At the r²SCAN+D3(BJ)-ATM level, a (1 0 0) slab of CdGe2O5 in #2 (9.7 Å film) shows an electron affinity of 5.0 eV. According to DFT-r2SCAN, a (11-20) slab of KGeVCl6 in #149 (9.8 Å film) has an electron affinity of 5.7 eV. According to DFT-HSE06, the (100) surface of TaVO5 in P4/n (10.2 Å film) (remark: doubtful: the cell's symmetry or starting geometry may have kept it from a lower structure) has an electron affinity of 5.4 eV. At the DFT-PBEsol level, the (100) surface of Mg2AgGaSe4 in I-42m (8.9 Å film) shows an electron affinity of 4.7 eV. According to DFT-HSE06, a freestanding sheet of SiBiTe3 has an electron affinity of 3.8 eV. According to r²SCAN+D3(BJ), a freestanding sheet of CuV2F12 in #2 (1 layer) has an electron affinity of 7.1 eV. According to HLE17, the (100) surface of GaAl4PAs4 in Imm2 (6.0 Å film) has an electron affinity of 5.5 eV. According to DFT-PBEsol, a (1 1 0) slab of cubic potassium hexafluorogermanate (8.7 Å film) has an electron affinity of 2.4 eV. At the DFT-PBEsol level, a freestanding sheet of ScInSb6Se8Te4 (remark: doubtful) shows an electron affinity of 5.1 eV. At the DFT-HSE06 level, a (0 1 0) slab of SrCuCo2F8 in #65 (10.8 Å film) shows an electron affinity of 4.9 eV. At the DFT-HSE06 level, a (0 0 1) slab of lithium superoxide (LiO2) in #61 (3.7 Å film) shows an electron affinity of 4.9 eV. According to DFT-r2SCAN, the point defect S_Te^{×} in a sheet of Ga2TeS (32-atom cell) (remark: doubtful) has an electron affinity of 4.2 eV. At the DFT-r2SCAN level, a (0 0 1) slab of RbSbO2 in #15 (7.0 Å film) shows an electron affinity of 2.0 eV. At the SCAN level, the (100) surface of Mg2ZnO3 in Cmc21 (14.7 Å film) shows an electron affinity of 2.7 eV. According to DFT-PBEsol, the (100) surface of ThCl4 in I41/a (9.7 Å film) has an electron affinity of 4.3 eV. At the DFT-r2SCAN level, a (11-20) slab of lead telluride (PbTe) in #194 (9.0 Å film) shows an electron affinity of 3.8 eV. Experimentally, PbTe (Fm-3m) has an electron affinity of 4.6 eV (photoemission).